DFT results

[PBE+D3(BJ)] MoReS2Se2 in Cm, -1.6% uniaxial strain along [010]: lattice constant a = 25.59 Å, lattice constant b = 3.120 Å, lattice constant c = 5.561 Å, density = 7.715 g/cm³, mean distance to the nearest neighbour = 2.425 Å, shortest distance from Mo to its first shell of neighbours = 2.388 Å
[PBE] ordered MgS0.5Se0.5 in P3m1: lattice constant a = 4.150 Å, lattice constant c = 6.679 Å, density = 2.662 g/cm³, mean distance to the nearest neighbour = 2.498 Å
[PBE] ordered Ge0.25Si0.75O2 in C2/m, +0.75% biaxial strain in the (010) plane: lattice constant a = 8.644 Å, lattice constant b = 5.475 Å, lattice constant c = 4.333 Å, density = 4.614 g/cm³, mean distance to the nearest neighbour = 1.786 Å, shortest distance from Ge to its first shell of neighbours = 1.871 Å
[r2SCAN] ordered In0.875Al0.125N in Pm, -1% biaxial strain in the (001) plane: lattice constant a = 5.998 Å, lattice constant b = 3.451 Å, lattice constant c = 11.38 Å, density = 6.644 g/cm³, mean distance to the nearest neighbour = 2.079 Å, shortest distance from In to its first shell of neighbours = 2.120 Å
[PBE+D3(BJ)] ZrPt3Se8 in P2/m, +0.8% biaxial strain in the (001) plane: lattice constant a = 6.422 Å, lattice constant b = 3.782 Å, lattice constant c = 10.61 Å, density = 8.434 g/cm³, mean distance to the nearest neighbour = 2.555 Å, shortest distance from Zr to its first shell of neighbours = 2.691 Å
[PBE+D3(BJ)] ordered MoS1.25Te0.75 in Pm: lattice constant a = 5.653 Å, lattice constant b = 3.273 Å, lattice constant c = 12.82 Å, density = 6.489 g/cm³, mean distance to the nearest neighbour = 2.481 Å, β of the conventional cell = 90.09 °
[PBE] Na2O in Pnma, +3% uniaxial strain along [100]: lattice constant a = 6.311 Å, lattice constant b = 3.735 Å, lattice constant c = 7.080 Å, density = 2.467 g/cm³, mean distance to the nearest neighbour = 2.371 Å, shortest distance from Na to its first shell of neighbours = 2.357 Å [expt.: unstrained Na2O (fluorite, Fm-3m): density 2.39 g/cm³ (X-ray)]
[PBE] Mg3MnTe4 in P-4m2, +2.25% biaxial strain in the (001) plane: lattice constant a = 4.664 Å, lattice constant c = 12.50 Å, density = 3.897 g/cm³, mean distance to the nearest neighbour = 2.796 Å, shortest distance from Mg to its first shell of neighbours = 2.826 Å, longest distance from Mg to its first shell of neighbours = 2.832 Å
[PBE] Ni5Pd3 in I4/mmm: lattice constant a = 5.298 Å, lattice constant c = 7.251 Å, density = 9.997 g/cm³, mean distance to the nearest neighbour = 2.607 Å, shortest distance from Pd to its first shell of neighbours = 2.607 Å, longest distance from Pd to its first shell of neighbours = 2.649 Å
[r2SCAN] Ru5Pt3 in P-6m2: lattice constant a = 2.726 Å, lattice constant c = 17.74 Å, density = 15.87 g/cm³, mean distance to the nearest neighbour = 2.652 Å, shortest distance from Ru to its first shell of neighbours = 2.595 Å, longest distance from Ru to its first shell of neighbours = 2.747 Å
[PBE+U] GdRhSb2 in P4/nmm: lattice constant a = 4.382 Å, lattice constant c = 9.801 Å
[PBEsol] Ni2GeSi2 in I4/mmm: lattice constant a = 3.717 Å, lattice constant c = 9.930 Å, density = 5.960 g/cm³, mean distance to the nearest neighbour = 2.397 Å
[r2SCAN] Hf3ZrN2 in Amm2, at 5 GPa: lattice constant a = 3.232 Å, lattice constant b = 7.449 Å, lattice constant c = 7.533 Å, density = 11.99 g/cm³, mean distance to the nearest neighbour = 2.210 Å, shortest distance from Zr to its first shell of neighbours = 2.244 Å
[PBE] rutile ZnF2 in P42/mnm: lattice constant a = 4.801 Å, lattice constant c = 3.175 Å, density = 4.691 g/cm³, mean distance to the nearest neighbour = 2.067 Å, shortest distance from F to its first shell of neighbours = 2.067 Å, longest distance from F to its first shell of neighbours = 2.070 Å [expt.: a = 4.703, c = 3.133 Å (tetragonal), density 4.9 g/cm³ (tetragonal)]
[PBEsol] KNaNiF4 in I4mm: lattice constant a = 3.961 Å, lattice constant c = 12.34 Å, density = 3.374 g/cm³, mean distance to the nearest neighbour = 2.105 Å, shortest distance from Na to its first shell of neighbours = 2.393 Å, longest distance from Na to its first shell of neighbours = 2.808 Å
[PBEsol] InGa3Al2P2As4 in P1, -1% uniaxial strain along [100]: lattice constant a = 6.858 Å, lattice constant b = 6.921 Å, lattice constant c = 6.949 Å, density = 4.537 g/cm³, mean distance to the nearest neighbour = 2.405 Å, shortest distance from As to its first shell of neighbours = 2.428 Å
[r2SCAN] Cu3AsS4 in Pmn21: lattice constant a = 7.373 Å, lattice constant b = 6.403 Å, lattice constant c = 6.124 Å, density = 4.523 g/cm³, mean distance to the nearest neighbour = 2.253 Å, shortest distance from S to its first shell of neighbours = 2.232 Å [expt.: a = 7.426, b = 6.452, c = 6.163 Å (diffraction, on the paper's own axes), density 4.51 g/cm³ (enargite, natural mineral, 1.2% Fe, 0.6% Zn)]
[PBE] Ta2VSi6 in C222: lattice constant a = 4.717 Å, lattice constant b = 8.275 Å, lattice constant c = 6.531 Å, density = 7.574 g/cm³, mean distance to the nearest neighbour = 2.537 Å, shortest distance from Si to its first shell of neighbours = 2.516 Å
[PBEsol] GeSiO4 in P-421m, +1.5% uniaxial strain along [001]: lattice constant a = 4.284 Å, lattice constant c = 5.665 Å, density = 5.261 g/cm³, mean distance to the nearest neighbour = 1.806 Å, shortest distance from O to its first shell of neighbours = 1.790 Å, longest distance from O to its first shell of neighbours = 1.894 Å
[PBE+D3(BJ)] TiSnS4 in P-3m1, +1.2% biaxial strain in the (0001) plane: lattice constant a = 3.573 Å, lattice constant c = 11.27 Å, density = 3.931 g/cm³, mean distance to the nearest neighbour = 2.508 Å, shortest distance from S to its first shell of neighbours = 2.459 Å, longest distance from S to its first shell of neighbours = 2.557 Å
[PBEsol] B2NP in R3m, +1.6% biaxial strain in the (11-20) plane: lattice constant a = 2.923 Å, lattice constant c = 14.64 Å, density = 3.097 g/cm³, mean distance to the nearest neighbour = 1.692 Å, shortest distance from P to its first shell of neighbours = 1.856 Å, longest distance from P to its first shell of neighbours = 1.993 Å
[PBE+D3(BJ)] In3GaTe2Se2 in P3m1, +1% biaxial strain in the (0001) plane: lattice constant a = 4.150 Å, lattice constant c = 16.61 Å, density = 5.544 g/cm³, mean distance to the nearest neighbour = 2.699 Å, shortest distance from Ga to its first shell of neighbours = 2.621 Å, longest distance from Ga to its first shell of neighbours = 2.705 Å
[r2SCAN] ordered Hf0.5Ti0.5C in P4/mmm: lattice constant a = 3.187 Å, lattice constant c = 4.492 Å, density = 9.111 g/cm³, mean distance to the nearest neighbour = 2.246 Å
[r2SCAN] ordered Zr0.5Ti0.5Si2 in Pmmn: lattice constant a = 3.606 Å, lattice constant b = 3.615 Å, lattice constant c = 14.25 Å, density = 4.494 g/cm³, mean distance to the nearest neighbour = 2.530 Å, shortest distance from Si to its first shell of neighbours = 2.380 Å